Calculated properties

Formula & Space group & Case & experimental value & Method & Remark & Result \\
\hline
PbTiO3 (lead(II) titanate) & Pm-3m, cubic & at 5 GPa & - & HSEsol & - & theoretical direct band gap 2.617 eV \\
AlGaN2 & Pmn21, orthorhombic & +2.4% uniaxial strain along [100] & - & GLLB-SC & - & hole eff. mass (directional harmonic avg.) 0.678 m₀ \\
SrFe2ZrO6 & Imm2 & - & - & rigid-ion Morse (force field) & - & lowest zone-center optical phonon frequency (negative if imaginary) -165.4 cm⁻¹ \\
Ir3Cr & Pm-3m, cubic & - & - & GGA-PBEsol & - & density of states N(E) averaged over approximately E_F ± 0.2 eV 0.712 states/eV per atom; ⟨v_F⟩ 5.541 10⁵ m/s; spin polarization P close to the Fermi level 40.16 %; largest single-site spin moment (m_max) 1.616 μB \\
Nb3TaC2N2 & Cm, monoclinic & -1% uniaxial strain along [010] & - & LDA & - & a-axis lattice constant 10.77 angstrom; lattice parameter b 3.571 angstrom; length of lattice vector c 6.350 angstrom; volumetric mass density 8.602 g/cm^3; nearest-neighbor distance averaged over all atoms 2.076 angstrom; shortest center-to-vertex distance in the C coordination polyhedron 2.098 angstrom \\
α-aluminium & - & - & shear modulus = 26.1 GPa (fcc, polycrystal), Young's modulus = 70 GPa (bulk), C11 = 108 GPa (fcc), C12 = 62 GPa (fcc, single crystal, 298 K), C44 = 28 GPa (fcc, single crystal, 298 K) & PET-MAD-S 1.6 (machine-learned potential) & - & G_VRH 31.26 GPa; VRH Young's modulus 83.36 GPa; elastic stiffness c11 115.2 GPa; elastic stiffness c12 67.53 GPa; elastic stiffness c44 37.45 GPa \\
In3Te4 & R-3m & +2.4% biaxial strain in the (0001) plane & - & PBE+D3(BJ) & - & density of states N(E) averaged over approximately E_F ± 0.2 eV 0.270 states/eV per atom; strain energy 7.589 meV per atom; mean in-plane stress (negative in compression) 1.615 GPa \\
ZrHfMg2O6 & Fm-3m, cubic & - & - & MACE-MPA-0 (machine-learned potential) & without LO-TO splitting & highest Γ-point phonon frequency 896 cm⁻¹ \\
Zr2PbBaO6 & Amm2, orthorhombic & - & - & LDA & - & formation energy per atom -3.23 eV per atom \\
HgSbSeS2 & - & nanosheet & - & HSE06@PBE & - & theoretical energy gap 1.87 eV \\
GaTe (gallium monotelluride) & - & nanosheet & - & optB88-vdW & - & electron affinity (EA) 4.06 eV \\
GaInN2 & Cm, monoclinic & - & - & r²SCAN & - & hole eff. mass (directional harmonic avg.) 0.265 m₀ \\
HgCdMgSe3 & P3m1, trigonal & -0.8% biaxial strain in the (11-20) plane & - & MACE-MPA-0 (machine-learned potential) & - & strain energy 0.778 meV per atom; mean in-plane stress (negative in compression) -0.527 GPa \\
V3GeN & Cmcm & at 7.5 GPa & - & r²SCAN & - & average volume per atom 11.3 Å³/atom \\
Sb2AlP2As & P3m1, trigonal & - & - & GGA-PBE & without LO-TO splitting & highest Γ-point phonon frequency 489 cm⁻¹ \\
V2Pt2O7 & Fd-3m, cubic & - & - & PBE+U & - & magnetization M 0.36 Bohr magnetons per atom \\
Fe2Co5 & I4/mmm & -0.5% biaxial strain in the (001) plane & - & LDA & doubtful & a-axis lattice constant 2.379 angstrom; length of lattice vector c 23.97 angstrom; volumetric mass density 9.953 g/cm^3; nearest-neighbor distance averaged over all atoms 2.376 angstrom; shortest center-to-vertex distance in the Fe coordination polyhedron 2.375 angstrom; longest Fe–X distance (X = first-shell neighbor) 2.399 angstrom \\
Al3Rh & Pm-3m, cubic & +2% uniaxial strain along [111] & - & GGA-PBEsol & - & a-axis lattice constant 3.861 angstrom; volumetric mass density 5.307 g/cm^3; nearest-neighbor distance averaged over all atoms 2.706 angstrom; shortest center-to-vertex distance in the Rh coordination polyhedron 2.706 angstrom; longest Rh–X distance (X = first-shell neighbor) 2.754 angstrom; average Poisson strain -0.655 % \\
ZrTiPTe2 & - & nanosheet, +2.4% uniaxial strain in its plane, at right angles to a shortest lattice vector & - & GGA-PBEsol & - & nearest-neighbor distance averaged over all atoms 2.639 angstrom; thickness between the outermost atoms 6.409 angstrom; shortest center-to-vertex distance in the Ti coordination polyhedron 2.479 angstrom; longest Ti–X distance (X = first-shell neighbor) 2.797 angstrom; lateral strain ε_lat (in-plane) -0.629 % \\
SnHfZn2O6 & R3, rhombohedral & +1.2% biaxial strain in the (11-20) plane & - & SevenNet-0 (machine-learned potential) & - & average volume per atom 12.0 Å³/atom \\
Sn3C2Ge & P3m1, trigonal & at 4 GPa & - & r2SCAN+rVV10 & - & density of states N(E) averaged over approximately E_F ± 0.4 eV 0.177 states/eV per atom \\
Mg3ZnO4 & R-3m & - & - & GGA-PBEsol & doubtful: it includes the strain energy of another functional's geometry & ΔE relative to P3m1 -72.65 meV per atom \\
ZrHfS4 & I-4m2, tetragonal & - & - & GGA-PBE & - & lowest zone-center optical phonon frequency (negative if imaginary) 36.77 cm⁻¹ \\
ScNbO4 & P-4m2 & - & ScNbO4 (monoclinic wolframite-type, P2/c): band gap = 4.8 eV (powder, UV-vis diffuse reflectance) & GGA-PBE & - & theoretical direct band gap 2.156 eV \\